With r²SCAN+rVV10, we obtain for CH3EuO7S (space group P43) a volume of 10.5 Å³/atom. Measurements on it find a volume of 10.66 Å³/atom (296 K, diffraction).
Calculations on ordered Pd3In0.75Ga0.25 (space group P4/mmm) with DFT (r2SCAN) yield an electrons per atom (filled shells, Pd 4d) of 9.3, a band centre from the Fermi level (filled shells, Pd 4d) of -2.54 eV, an electrons per atom (filled shells, In 5s) of 1.1, a band centre from the Fermi level (filled shells, In 5s) of -6.00 eV, an electrons per atom (filled shells, In 5p) of 1.9 and a band centre from the Fermi level (filled shells, In 5p) of -3.61 eV.
Calculations on BaBiAsO6 (space group P312) with r²SCAN shifted to the HSE06 gap yield an onset of direct absorption at 1 per μm of 3.63 eV, a theoretical onset above band gap of 0.44 eV, an onset of direct absorption at 10 per μm of 4.04 eV, a direct absorption at 589 nm of 0.00 per μm and an efficiency of an ideal solar cell 0.5 μm thick by direct absorption of 1.2 %.
Calculations on ZnSnBi2 (space group I-42d) with r²SCAN+rVV10 yield a shear modulus of 19.2 GPa, a Young's modulus of 50.0 GPa, a Poisson ratio of 0.30, a density of 7.34 g/cm³, a hydrostatic bulk modulus of 42.2 GPa and a universal anisotropy index of 0.73.
Calculations on Al4(P2S6)3 (space group C2) with r²SCAN+rVV10 yield a bulk over shear modulus of 1.52, a longitudinal sound speed of 4.97 km/s, a transverse sound speed of 2.94 km/s, a mean sound speed of 3.26 km/s, a Debye temperature of 355 K and a minimum lattice thermal conductivity of 0.81 W/(m K).
Calculations on MnAsO4 (space group Cc) with hybrid DFT (HSE06) yield a theoretical band gap of 2.84 eV.
Calculations on Cr2Se9 (space group C2/c) with r²SCAN+rVV10 yield a distance to the next valence band of its spin of 0.00 eV.
With DFT (r2SCAN), we obtain for Ru5PdGa6 (space group Immm) an electrons per atom (filled shells, Ga 4p) of 2.0 and a band centre from the Fermi level (filled shells, Ga 4p) of -4.05 eV.
With DFT (r2SCAN), we obtain for FeCo14Ga (space group Cmmm) a field gradient Vzz (Fe) of 1.31 ×10²¹ V/m², a field gradient's asymmetry (Fe) of 0.31, a field gradient Vzz (Ga) of 1.14 ×10²¹ V/m², a field gradient's asymmetry (Ga) of 0.12, a quadrupole coupling size (Ga) of 4.71 MHz and a highest NQR line (Ga) of 2.36 MHz.
Calculations on Pt4SeS3 (space group P-4m2) with hybrid DFT (HSE06) yield a theoretical band gap of 1.56 eV.
With r²SCAN+rVV10, we obtain for Rb2GeSe3 (space group C2/m) an electron mass (along b) of 0.77 m_e, an electron mass (at 21° from the normal to the ab plane) of 0.89 m_e and an electron mass (at 21° from a) of 2.3 m_e.
Calculations on NdNi2As2 (space group I4/mmm) with DFT (r2SCAN) yield a bulk modulus of 116 GPa.
With DFT (r2SCAN), we obtain for NaCu3F6 (space group Cmmm) a magnetisation of 0.19 T and a spin polarisation at Fermi level of -100 %.
With DFT (r2SCAN), we obtain for Y6O (space group Pnma) a net moment of 0.00 μB/atom.
Calculations on CaLa2In3 (space group P-3m1) with DFT (r2SCAN) yield a shear modulus of 23.2 GPa, a Young's modulus of 59.8 GPa, a Poisson ratio of 0.29, a density of 6.06 g/cm³, a hydrostatic bulk modulus of 46.8 GPa and a universal anisotropy index of 2.6.
With r²SCAN shifted to the HSE06 gap, we obtain for CaNd2S2F4 (space group I4/mmm) a refractive index at 589 nm (across c) of 2.24 and a refractive index at 589 nm (along c) of 2.06.